Bi2O2Se (space group I4/mmm) by SevenNet-0 (machine-learned potential) → lowest optical phonon frequency at Γ (imaginary shown as negative) 22.30 1/cm
ordered Mg0.5Zn0.5O (space group #156), -3% uniaxial strain along [11-20] by MACE-MPA-0 (machine-learned potential) → strain energy per atom 4.555 meV/atom, uniaxial tensile stress (negative in compression) -4.015 GPa
ZrGeSi2O8 (space group C2), -4.5% biaxial strain in the (100) plane, other dimensions held by HSE06@PBE → calculated direct gap Eg,dir 6.348 eV
Tl2OsCl3Br3 (space group Fmm2) by SevenNet-l3i5 (machine-learned potential) → atomic volume 31 Å^3/atom
RuAl2 (space group #70) by HSE06 → calculated band gap Eg 0.6 eV; vs observed: band gap 0.3 eV (polycrystal, 95% dense, Arrhenius fit of resistivity above 500 K)
Lu6GaAlC2 (space group #123) by PBEsol → theoretical density 9.549 g/cm3, nearest-neighbor distance averaged over all atoms 2.526 Å, length of lattice vector a 4.669 Å, c-axis lattice parameter 9.339 Å, mean distance d_avg of the 2 nearest atoms from the Lu site 2.334 Å
IrNiRuSi6 (space group #44) by PBEsol → theoretical density 6.703 g/cm3, nearest-neighbor distance averaged over all atoms 2.364 Å, length of lattice vector a 3.878 Å, lattice parameter b 5.669 Å, c-axis lattice parameter 11.73 Å, mean distance d_avg of the 8 nearest atoms from the Ir site 2.457 Å
LiPb2ReO6 (space group #225) by PBEsol → electron band mass 0.69 m_e
1T-PtSe2 by HSE06 → calculated band gap Eg 0.0 eV; vs observed: PtSe2 (1T, P-3m1): band gap 0.62 eV (film, bilayer, scanning tunneling spectroscopy)
GaAlNP (space group P3m1), +2% uniaxial strain along [0001] by PET-OMat-S (machine-learned potential) → lowest optical phonon frequency at Γ (imaginary shown as negative) 128.3 1/cm
CSiO4 (space group #150) by PBEsol → electron band mass 0.64 m_e
Cs2Na2PBr (space group #99) by GW (G0W0@PBE) → calculated band gap Eg 0.8 eV